Simulation summary

Fe7Sn (I4/mmm) (on the lattice of Fe7Ge) was studied in r2SCAN meta-GGA, where its magnetic moment equals 2.28 μB per atom. Within DFT (PBEsol), Co2Ni2Cu3 (Imm2) is found to have a magnetic moment of 0.60 μB per atom. HfNi7 (P-6m2) was studied in rVV10, where its magnetic moment equals 0.13 μB per atom. Ag2CoSiTe4 (I-42m) was studied in BLYP, where its magnetic moment equals 0.35 μB per atom. VInO3 (P63/mmc) was studied in HSE06 hybrid DFT, where its magnetic moment equals 0.40 μB per atom. MnNi6Zn (P-6m2) (-3.6% uniaxial strain along [1-100]) was studied in WC, where its magnetic moment equals 0.72 μB per atom. V2Cr2Al5 (Immm) (+1% biaxial strain in the (001) plane) was studied in optPBE-vdW, where its magnetic moment equals 0.20 μB per atom. CrFe2ZnN (P4/mmm) was studied in GAM, where its magnetic moment equals 1.58 μB per atom. FeCo4Pt (P6/mmm) (+4.5% shear strain between [0001] and [11-20]) was studied in HSE06 hybrid DFT, where its magnetic moment equals 1.88 μB per atom. Within r2SCAN+rVV10, Ag2RuBr6 (R-3) is found to have a magnetic moment of 0.22 μB per atom. Within r2SCAN meta-GGA, Ba3NiNb2O9 (P-3m1) (-2.25% uniaxial strain along [11-20]) is found to have a magnetic moment of 0.13 μB per atom. Experiment gives unstrained Ba3NiNb2O9 (P-3m1) a saturation moment per atom of 0.1467 μB (polycrystal, in a saturating field, 1.4 K, high-field DC magnetization). TiMnRh2 (P4/mmm) was studied in LDA (VWN) (remark: not the ground state), where its magnetic moment equals 0.98 μB per atom.